Calculated properties

- CsCu3O4 in P4/mmm: r²SCAN+rVV10 average volume per atom 17.5 Å³/atom
- Bi2TaO4F3 in Cm: r²SCAN+D4 average volume per atom 12.8 Å³/atom
- SmRhIn2 in Cmcm: PBE average volume per atom 22.6 Å³/atom; vs measured: volume = 21.79 Å³/atom (diffraction)
- RbPt2Sb2 in I4/mmm: r²SCAN+rVV10 average volume per atom 26.9 Å³/atom
- Na2Fe2F7 in Imma: r²SCAN+U average volume per atom 13.0 Å³/atom
- MgScS2 in I41/amd, spin polarization neglected: r²SCAN average volume per atom 17.7 Å³/atom
- KCuTe in P63/mmc: r²SCAN average volume per atom 28.6 Å³/atom; vs measured: volume = 28.57 Å³/atom (diffraction)
- NaPd2H4 in I41/a: r²SCAN average volume per atom 10.3 Å³/atom
- KMoCl4 in Cmc21: r²SCAN+U+rVV10 average volume per atom 26.7 Å³/atom
- chromium nitride in Pm-3m: PBE average volume per atom 9.3 Å³/atom; vs measured: CrN (Fm-3m): volume = 8.92 Å³/atom (diffraction)
- GdFe2B2 in I4/mmm: r²SCAN average volume per atom 12.3 Å³/atom
- beta-rubidium silanide: r²SCAN+rVV10 average volume per atom 17.6 Å³/atom
- Cs2TlScBr6 in Fm-3m: r²SCAN+rVV10 average volume per atom 37.8 Å³/atom
- CaCl2F8 in P4/mcc: r²SCAN average volume per atom 15.7 Å³/atom
- rutile platinum dioxide: r²SCAN+rVV10 average volume per atom 10.8 Å³/atom
- Li3LaAs2 in P-3m1: PBE average volume per atom 19.3 Å³/atom